formula  space group  system  method  result  experiment
LN-type zinc metatitanate  -  temperature: 300  Boltzmann equation in r2SCAN  mean lattice thermal conductivity in r2SCAN at 300 K 5.24 W/(m K)  -
NaBi2InO6  R3  temperature: 300  Boltzmann equation in r2SCAN  mean lattice thermal conductivity in r2SCAN at 300 K 2.47 W/(m K); lattice thermal conductivity in its worst direction at 300 K by the Boltzmann equation in r2SCAN 2.21 W/(m K); ratio of the best direction's lattice thermal conductivity to the worst's at 300 K by the Boltzmann equation in r2SCAN 1.18; mean width of the phonons, as a share of their frequency, in r2SCAN at 300 K 3.8 %; share of the lattice thermal conductivity that is tunnelling between modes at 300 K by the Boltzmann equation in r2SCAN 18 %  -
HoBa₂SbO₆  Fm-3m  temperature: 300  Boltzmann equation in r2SCAN  mean lattice thermal conductivity in r2SCAN at 300 K 4.48 W/(m K); lattice thermal conductivity in its worst direction at 300 K by the Boltzmann equation in r2SCAN 4.48 W/(m K); ratio of the best direction's lattice thermal conductivity to the worst's at 300 K by the Boltzmann equation in r2SCAN 1.00; mean width of the phonons, as a share of their frequency, in r2SCAN at 300 K 2.2 %; share of the lattice thermal conductivity that is tunnelling between modes at 300 K by the Boltzmann equation in r2SCAN 8 %  -
CrRb₃N₃  C2/m  temperature: 300  Boltzmann equation in r2SCAN  mean lattice thermal conductivity in r2SCAN at 300 K 1.07 W/(m K)  -
zinc-blende gallium(III) nitride  -  temperature: 300  Boltzmann equation in r2SCAN  mean lattice thermal conductivity in r2SCAN at 300 K 224 W/(m K); lattice thermal conductivity in its worst direction at 300 K by the Boltzmann equation in r2SCAN 223.96 W/(m K); ratio of the best direction's lattice thermal conductivity to the worst's at 300 K by the Boltzmann equation in r2SCAN 1.00; mean width of the phonons, as a share of their frequency, at 300 K by the Boltzmann equation in r2SCAN 0.2 %; share of the lattice thermal conductivity that is tunnelling between modes at 300 K by the Boltzmann equation in r2SCAN 1 %  GaN (P63mc): thermal conductivity = 210 W/(m K) (300 K)
Cu2AlRhO4  P2/m  temperature: 300  Boltzmann equation in r2SCAN  mean lattice thermal conductivity in r2SCAN at 300 K 43.9 W/(m K); lattice thermal conductivity in its worst direction at 300 K by the Boltzmann equation in r2SCAN 31.94 W/(m K); ratio of the best direction's lattice thermal conductivity to the worst's at 300 K by the Boltzmann equation in r2SCAN 1.76; mean width of the phonons, as a share of their frequency, at 300 K by the Boltzmann equation in r2SCAN 0.7 %; share of the lattice thermal conductivity that is tunnelling between modes at 300 K by the Boltzmann equation in r2SCAN 0.0 %  -
Dy2Ge2O7  P21/c  temperature: 300  Boltzmann equation in r2SCAN  mean lattice thermal conductivity in r2SCAN at 300 K 2.13 W/(m K); lattice thermal conductivity in its worst direction at 300 K by the Boltzmann equation in r2SCAN 1.90 W/(m K); ratio of the best direction's lattice thermal conductivity to the worst's at 300 K by the Boltzmann equation in r2SCAN 1.31; mean width of the phonons, as a share of their frequency, in r2SCAN at 300 K 2.5 %; share of the lattice thermal conductivity that is tunnelling between modes at 300 K by the Boltzmann equation in r2SCAN 23 %  -
baddeleyite-type titania  P2₁/c  temperature: 300  Boltzmann equation in r2SCAN  mean lattice thermal conductivity in r2SCAN at 300 K 9.6 W/(m K); lattice thermal conductivity in its worst direction at 300 K by the Boltzmann equation in r2SCAN 9.09 W/(m K); ratio of the best direction's lattice thermal conductivity to the worst's at 300 K by the Boltzmann equation in r2SCAN 1.11; mean width of the phonons, as a share of their frequency, at 300 K by the Boltzmann equation in r2SCAN 1.8 %; share of the lattice thermal conductivity that is tunnelling between modes at 300 K by the Boltzmann equation in r2SCAN 7 %  TiO2 (tetragonal): thermal conductivity = 8.3 W/(m K)
FrUTaO6  P41  temperature: 300  Boltzmann equation in r2SCAN  mean lattice thermal conductivity in r2SCAN at 300 K 1.39 W/(m K); lattice thermal conductivity in its worst direction at 300 K by the Boltzmann equation in r2SCAN 1.29 W/(m K); ratio of the best direction's lattice thermal conductivity to the worst's at 300 K by the Boltzmann equation in r2SCAN 1.24; mean width of the phonons, as a share of their frequency, in r2SCAN at 300 K 4.1 %; share of the lattice thermal conductivity that is tunnelling between modes at 300 K by the Boltzmann equation in r2SCAN 40 %  -
ZnMg₂F₆  P4₂/mnm  temperature: 300  Boltzmann equation in r2SCAN  mean lattice thermal conductivity in r2SCAN at 300 K 9.5 W/(m K); lattice thermal conductivity in its worst direction at 300 K by the Boltzmann equation in r2SCAN 8.97 W/(m K); ratio of the best direction's lattice thermal conductivity to the worst's at 300 K by the Boltzmann equation in r2SCAN 1.18; mean width of the phonons, as a share of their frequency, in r2SCAN at 300 K 1.8 %; share of the lattice thermal conductivity that is tunnelling between modes at 300 K by the Boltzmann equation in r2SCAN 7 %  -
TlBO3  R-3c  temperature: 300  Boltzmann equation in r2SCAN  mean lattice thermal conductivity in r2SCAN at 300 K 6.49 W/(m K)  -
Li2NiF6  P-31m  temperature: 300  Boltzmann equation in r2SCAN+U  mean lattice thermal conductivity in r2SCAN at 300 K 3.14 W/(m K)  -
AlCuSi₂P₄  I-4  temperature: 300  Boltzmann equation in r2SCAN  mean lattice thermal conductivity in r2SCAN at 300 K 31.7 W/(m K)  -
CdCsSb  P6₃/mmc  temperature: 300  Boltzmann equation in r2SCAN  mean lattice thermal conductivity in r2SCAN at 300 K 1.17 W/(m K)  -
Li12ScF15  C2/m  temperature: 300  Boltzmann equation in r2SCAN  mean lattice thermal conductivity in r2SCAN at 300 K 3.55 W/(m K); lattice thermal conductivity in its worst direction at 300 K by the Boltzmann equation in r2SCAN 3.31 W/(m K); ratio of the best direction's lattice thermal conductivity to the worst's at 300 K by the Boltzmann equation in r2SCAN 1.19; mean width of the phonons, as a share of their frequency, in r2SCAN at 300 K 5.5 %; share of the lattice thermal conductivity that is tunnelling between modes at 300 K by the Boltzmann equation in r2SCAN 32 %  -
PtSiS  Pbca  -  Boltzmann equation in r2SCAN  mean lattice thermal conductivity in r2SCAN at 300 K 25.4 W/(m K); ratio of the best direction's lattice thermal conductivity to the worst's at 300 K by the Boltzmann equation in r2SCAN 1.85; lattice thermal conductivity in its worst direction at 300 K by the Boltzmann equation in r2SCAN 16.50 W/(m K)  -
FeAsSe  P2₁/c  temperature: 300  Boltzmann equation in r2SCAN  mean lattice thermal conductivity in r2SCAN at 300 K 24.9 W/(m K)  -
HfGa₅Sm₃O₁₄  P3  temperature: 300  Boltzmann equation in r2SCAN  mean lattice thermal conductivity in r2SCAN at 300 K 1.39 W/(m K); lattice thermal conductivity in its worst direction at 300 K by the Boltzmann equation in r2SCAN 1.19 W/(m K); ratio of the best direction's lattice thermal conductivity to the worst's at 300 K by the Boltzmann equation in r2SCAN 1.49; mean width of the phonons, as a share of their frequency, in r2SCAN at 300 K 3.4 %; share of the lattice thermal conductivity that is tunnelling between modes at 300 K by the Boltzmann equation in r2SCAN 37 %  -
BeZnK₄O₄  I222  temperature: 300  Boltzmann equation in r2SCAN  mean lattice thermal conductivity in r2SCAN at 300 K 1.73 W/(m K)  -
FeSbS  P2₁/c  -  Boltzmann equation in r2SCAN  mean lattice thermal conductivity in r2SCAN at 300 K 16.5 W/(m K)  -
BiBaO₂Cl  Cmcm  temperature: 300  Boltzmann equation in r2SCAN  mean lattice thermal conductivity in r2SCAN at 300 K 3.66 W/(m K); lattice thermal conductivity in its worst direction at 300 K by the Boltzmann equation in r2SCAN 1.21 W/(m K); ratio of the best direction's lattice thermal conductivity to the worst's at 300 K by the Boltzmann equation in r2SCAN 5.27; mean width of the phonons, as a share of their frequency, at 300 K by the Boltzmann equation in r2SCAN 2.5 %; share of the lattice thermal conductivity that is tunnelling between modes at 300 K by the Boltzmann equation in r2SCAN 4 %  -
normal spinel dimagnesium titanate  Fd-3m  temperature: 300  Boltzmann equation in r2SCAN  mean lattice thermal conductivity in r2SCAN at 300 K 28.2 W/(m K); lattice thermal conductivity in its worst direction at 300 K by the Boltzmann equation in r2SCAN 28.19 W/(m K); ratio of the best direction's lattice thermal conductivity to the worst's at 300 K by the Boltzmann equation in r2SCAN 1.00; mean width of the phonons, as a share of their frequency, at 300 K by the Boltzmann equation in r2SCAN 0.9 %; share of the lattice thermal conductivity that is tunnelling between modes at 300 K by the Boltzmann equation in r2SCAN 2 %  -
AlNa₃P₂  Ibam  temperature: 300  Boltzmann equation in r2SCAN  mean lattice thermal conductivity in r2SCAN at 300 K 1.57 W/(m K)  -
ZnYAsO  P4/nmm  temperature: 300  Boltzmann equation in r2SCAN  mean lattice thermal conductivity in r2SCAN at 300 K 5.2 W/(m K); lattice thermal conductivity in its worst direction at 300 K by the Boltzmann equation in r2SCAN 2.81 W/(m K); ratio of the best direction's lattice thermal conductivity to the worst's at 300 K by the Boltzmann equation in r2SCAN 2.29; mean width of the phonons, as a share of their frequency, at 300 K by the Boltzmann equation in r2SCAN 2.5 %; share of the lattice thermal conductivity that is tunnelling between modes at 300 K by the Boltzmann equation in r2SCAN 3 %  -
Cu2O  Pn-3m  -  Boltzmann equation in r2SCAN  mean lattice thermal conductivity in r2SCAN at 300 K 3.84 W/(m K)  thermal conductivity = 0.0558 W/(cm K) (299.6 K, 99.96% pure, large single crystal)
GaZn₂SbN₄  Pc  temperature: 300  Boltzmann equation in r2SCAN  mean lattice thermal conductivity in r2SCAN at 300 K 53.5 W/(m K); lattice thermal conductivity in its worst direction at 300 K by the Boltzmann equation in r2SCAN 50.08 W/(m K); ratio of the best direction's lattice thermal conductivity to the worst's at 300 K by the Boltzmann equation in r2SCAN 1.15; mean width of the phonons, as a share of their frequency, at 300 K by the Boltzmann equation in r2SCAN 0.5 %; share of the lattice thermal conductivity that is tunnelling between modes at 300 K by the Boltzmann equation in r2SCAN 0.0 %  -
Cu2MgSiSe4  Pmn21  -  Boltzmann equation in r2SCAN  mean lattice thermal conductivity in r2SCAN at 300 K 3.5 W/(m K)  -
ZnO₂ (zinc dioxide)  Pa-3  -  Boltzmann equation in r2SCAN  mean lattice thermal conductivity in r2SCAN at 300 K 12.86 W/(m K)  -
TiZn₂ON₂  Cmc2₁  -  Boltzmann equation in r2SCAN  mean lattice thermal conductivity in r2SCAN at 300 K 6.7 W/(m K)  -
corundum-type gallia  -  temperature: 300  Boltzmann equation in r2SCAN  mean lattice thermal conductivity in r2SCAN at 300 K 15.12 W/(m K)  Ga2O3 (β, C2/m): thermal conductivity = 21 W/(m K)
ErGaO3  P63cm  temperature: 300  Boltzmann equation in r2SCAN  mean lattice thermal conductivity in r2SCAN at 300 K 14.36 W/(m K); lattice thermal conductivity in its worst direction at 300 K by the Boltzmann equation in r2SCAN 13.37 W/(m K); ratio of the best direction's lattice thermal conductivity to the worst's at 300 K by the Boltzmann equation in r2SCAN 1.22; mean width of the phonons, as a share of their frequency, in r2SCAN at 300 K 2.1 %; share of the lattice thermal conductivity that is tunnelling between modes at 300 K by the Boltzmann equation in r2SCAN 4 %  -
Sn₂HgCaO₆  Pmn2₁  temperature: 300  Boltzmann equation in r2SCAN  mean lattice thermal conductivity in r2SCAN at 300 K 2.71 W/(m K)  -